- Li₂Sc₂TiS₆ in C2/m, No. 12: r²SCAN volume per atom 19 Å3/atom
- WMo₂Mn₅B₂ in P4/mbm, No. 127: r²SCAN calculated electronic band gap Eg with SOC included 0.00 eV
- RbBiSn₂Cl₈ in P1̄, No. 2: r2SCAN+rVV10 rubidium electric field gradient (Vzz) -5.11 ×10²¹ V/m², Rb quadrupolar asymmetry parameter ηQ 0.36, magnitude of the Rb quadrupole coupling constant 16.5 MHz, Rb NQR frequency ν_NQR (highest line) 8.43 MHz, bismuth electric field gradient (Vzz) -11.8 ×10²¹ V/m², Bi quadrupolar asymmetry parameter ηQ 0.57
- Y₃Ru₂Zn₉ in Immm, No. 71: r²SCAN ΔEf -0.3 eV/atom
- Zr₅Mn₄Ni in P4/mmm, No. 123: r2SCAN with spin–orbit coupling orbital contribution to the Ni magnetic moment with spins oriented along the c axis 0.020 Bohr magnetons, nickel orbital moment m_orb for S ∥ a 0.027 Bohr magnetons
- NdZn₁₁ in I4₁/amd, No. 141: r²SCAN volume per atom 15 Å3/atom [lab value: volume 16.07 Å³/atom (diffraction)]
- K3Tl(IO3)6 in P-1: r²SCAN volume per atom 17 Å3/atom
- Y₂Zn₁₂Ga₅ in R3̄m, No. 166: r²SCAN bare Drude plasma energy 4.29 eV, minimum unscreened plasma energy over polarizations 3.58 eV, lowest plasmon frequency 13.25 eV, localized surface plasmon resonance quality factor −ε1/ε2 at 633 nm 0.30, solar absorptance of an opaque sample 29 %, T_vis of a 10 nm film 11 %
- Ni₆IrPt in P4/mmm, No. 123: r²SCAN nearest-neighbour Ni–Ir distance 2.54 Å, nearest-neighbour spacing d(Ni–Ni) 2.54 Å, nearest-neighbour Ni–Pt distance 2.55 Å
- V₂Pd₉Bi in P4/mmm, No. 123: r²SCAN size of the spin moment per vanadium atom with spin-orbit interaction included 1.94 Bohr magnetons
- Na₂NpPuCl₈ in P2/m, No. 10: r2SCAN+U mean atoms-in-molecules (AIM) charge on Na 0.89 e, mean atoms-in-molecules (AIM) charge on Np 2.13 e, mean atoms-in-molecules (AIM) charge on Pu 2.08 e, mean atoms-in-molecules (AIM) charge on Cl -0.75 e
- Rb₂NpO₄ in I4/mmm, No. 139: r2SCAN+U E_above_hull 0.0 meV per atom, crystallographic density Dx 6.01 g/cc